First-principles data

Experimentally, Ti (P63/mmc) has a volume of 17.66 Å³/atom (diffraction). At the LDA level, Ti (space group P6/mmm) shows a volume of 15.9 Å^3/atom.
According to LDA, Au₄CaPt₂ (space group I4/mmm) has a density of states within about 0.2 eV of the Fermi energy of 0.409 states/eV per atom.
According to LAK, YAgSSe (space group P21) has a hole effective mass (harmonic mean over directions) of 0.598 mₑ.
According to SOGGA, Fe₂NiPd₃Pt₂ (space group Amm2) (-1.5% [010] uniaxial strain) has a total magnetic moment per atom of 0.96 μB per atom.
According to r2SCAN+rVV10, Cu₄LaSi₄Y (space group Cmmm) has a ΔEf of -0.63 eV per atom.
According to PBEsol, CuMn₂S₄Sn (space group I4̄2m) (at the lattice parameters of Mn₂AgSnS₄) has a density of states within about 0.2 eV of the Fermi energy of 0.509 states/eV per atom and a maximum spin magnetic moment on a single atom of 3.818 μ_B.
At the SevenNet-0 (machine-learned potential) level, Mg2CdSnO4 (space group Imm2) shows a ΔEf of -1.66 eV per atom.
At the r²SCAN level, CaF₂I₂Rb₂ (space group I4/mmm) shows a hole effective mass (harmonic mean over directions) of 1.062 mₑ, a GH of 13.72 GPa, a modulus of elasticity (Hill average) of 33.72 GPa, a C11 of 49.28 GPa and a C12 of 27.36 GPa.
At the HSE06 level, LiAg2SbCl6 (space group R3) shows a calculated lowest direct band-gap energy E_dir of 4.180 eV.
According to HSE06, Co₄Fe₃Si₂ (space group P3̄m1) has a total magnetic moment per atom of 1.74 μB per atom.
At the r2SCAN+D3(BJ) level, NiAgBr6 (space group C2/m) shows a density of states within about 0.2 eV of the Fermi energy of 0.615 states/eV per atom.
According to PBEsol+DMFT, LuNbS₄ (space group C2/c) has a maximum long-time d-shell magnetic moment in the paramagnetic phase of 0.017 μ_B and a maximum equal-time d-shell moment of 1.632 μ_B.
At the PBEsol+DMFT level, Mn₁₂Si₅ (space group R32) shows a maximum long-time d-shell magnetic moment in the paramagnetic phase of 1.572 μ_B, a maximum equal-time d-shell moment of 2.450 μ_B and an effective mass enhancement of 3.264.
According to optB88-vdW, Al₄CoNi₂Pt (space group I4mm) has a calculated band gap of 0.00 eV.
According to HSE06, HfMnSb (space group P4/nmm) (remark: doubtful: it includes the strain energy of another functional's geometry) has a ΔEf of 0.19 eV per atom.
At the MS-PBEl level, CoIn₄Pd (space group P4/mmm) shows a density of states within about 0.2 eV of the Fermi energy of 0.566 states/eV per atom.
At the MS-PBEl level, C₄H₉Cl₂F₃O₃PTeSb (space group P2₁/c) (remark: doubtful: it includes the strain energy of another functional's geometry) shows a ΔEf of -0.60 eV per atom.
According to LC-ωPBE, C₁₄H₁₂CoN₂O₁₀ (space group P1̄) has a maximum spin magnetic moment on a single atom of 2.690 μ_B.
At the mBEEF level, AsSbSc₂ (space group R3̄m) shows a ΔEf of -1.24 eV per atom.
At the LDA level, MgZnSiAl2 (space group I4mm) (+3% uniaxial strain along [110]) shows a reflectance at 589 nm of 67.63 %, an optical constant n at 589 nm of 5.516, a k (589 nm) of 5.069, an optical constant n at 193 nm of 0.298 and a k (193 nm) of 2.155.
At the r²SCAN level, SrAu3Ni2 (space group P6/mmm) shows a total magnetic moment per atom of 0.08 μB per atom.
At the PBEsol level, Br₃PbTl (space group R3̄c) shows a ΔEf of -0.94 eV per atom.
At the r²SCAN level, CeIrAl4Sn2 (space group P4/mmm) shows a total magnetic moment per atom of 0.14 μB per atom.
At the rev-vdW-DF2 level, tellurium tetraiodide (space group I4₁/amd) shows a volume of 41.7 Å^3/atom.
According to OFR2, GaIn4AsSb4 (space group R3m) (+1% uniaxial strain along [0001]) has a density of states within about 0.2 eV of the Fermi energy of 0.067 states/eV per atom.
At the mBEEF level, C28H32CdO9 (space group C2) (at 3 GPa) shows a calculated lowest direct band-gap energy E_dir of 2.998 eV.
At the vdW-DF-C09 level, spinel-type dilithium molybdate shows a calculated lowest direct band-gap energy E_dir of 3.768 eV.
At the HSE06 level, CuSe₂Tl (space group P4̄m2) shows a calculated band gap of 0.00 eV.
According to MS-B86bl, Hf₅O₃Zr (space group R3) has a ΔEf of -1.66 eV per atom.
According to r²SCAN, C₁₄H₁₀N₄S₄ (space group C2/m) (remark: doubtful: it includes the strain energy of another functional's geometry) has a ΔEf of 0.10 eV per atom.
At the GFN1-xTB (tight binding) level, Ti4GaC3 (space group P63/mmc) (+2% biaxial strain in the (0001) plane) shows a volume of 11.6 Å^3/atom.
According to r²SCAN, AsCaRh (space group P4₂/mmc) has a k (193 nm) of 1.430.